Calculated properties

the sodium gadolinium selenide NaGdSe2 (R-3m) (-1.6% biaxial strain in the (0001) plane) was studied in mTASK, where its theoretical Eg equals 2.6 eV.
ordered LiGeAs0.25P0.75 (R3m) was studied in HSE, where its theoretical Eg equals 0.7 eV.
Within HSE, LuOPZn (R-3m) is found to have a theoretical Eg of 1.8 eV.
BeMg6Se3Te4 (R3m) was studied in r2SCAN-L, where its theoretical Eg equals 2.3 eV.
Within HSE, ordered Zn0.2Cd0.8Se (R3m) is found to have a theoretical Eg of 1.6 eV.
Within B3LYP+SOC, the barium cadmium antimonide Ba2CdSb2 (Cmc21) is found to have a theoretical Eg of 1.2 eV.
the magnesium cadmium zinc selenide MgCd2Zn3Se6 (P3m1) (on the lattice of MgCd2Zn3S6) was studied in r²SCAN, where its theoretical Eg equals 1.7 eV.
Within GGA-PBEsol, Rb2NaLiZn2O4 (Cm) is found to have a theoretical Eg of 1.7 eV.
Within HSE, MgPb2SSe3Sn (Pm) is found to have a theoretical Eg of 0.3 eV.
Within vdW-DF3-opt2, the molybdenum iodide MoI6 (R-3) (at 8 GPa) is found to have a theoretical Eg of 0.0 eV.
the titanium platinum lead silicide Ti2Pt2PbSi (R3m) (on the lattice of Ti2Pt2GeSi) was studied in PBE0, where its theoretical Eg equals 2.0 eV.
the cobalt zirconium germanide Co2ZrGe2 (I4/mmm) (-0.8% biaxial strain in the (110) plane) was studied in HSE, where its theoretical Eg equals 0.0 eV.
Within HSE, the lanthanum yttrium lutetium oxide La2YLuO6 (P-6m2) is found to have a theoretical Eg of 3.2 eV.
Within GFN1-xTB (tight binding), Ge2SiC (P-4m2) (at 3 GPa) is found to have a theoretical Eg of 0.0 eV.
ordered Ga0.25Al0.75Sb0.75As0.25 (Pmm2) was studied in PBE0-1/3, where its theoretical Eg equals 2.3 eV.
Al3As2P (P3m1) (+2% uniaxial strain along [1-100]) was studied in r²SCAN, where its theoretical Eg equals 1.6 eV.
AlBN2 (P-4m2) was studied in RS-DDH, where its theoretical Eg equals 4.8 eV.
Within r²SCAN, Ti2VMo9 intermetallic (Immm) is found to have a theoretical Eg of 0.0 eV.
GaS (gallium(II) sulfide) (R-3m) was studied in HSE06+D3(BJ), where its theoretical Eg equals 2.4 eV. Experiment gives GaS (3-layer polytype, R-3m) a band gap of 2.55 eV (film, room-temperature photoluminescence).
Ga4AlN2As3 (R3m) (+1% biaxial strain in the (0001) plane, other dimensions held) was studied in HSE, where its theoretical Eg equals 0.0 eV.
the strontium cadmium oxide SrCd2O3 (Immm) was studied in HSE, where its theoretical Eg equals 1.3 eV.
CsHS (cesium hydrosulfide) (P21/m) was studied in TPSS, where its theoretical Eg equals 3.6 eV.
Within rMS-RPBEl, AlIn3SbAs3 (Pm) is found to have a theoretical Eg of 0.0 eV.
Within HSE, CuAl2-type CuIn2 (+1.5% shear strain between [001] and [100]) is found to have a theoretical Eg of 0.0 eV.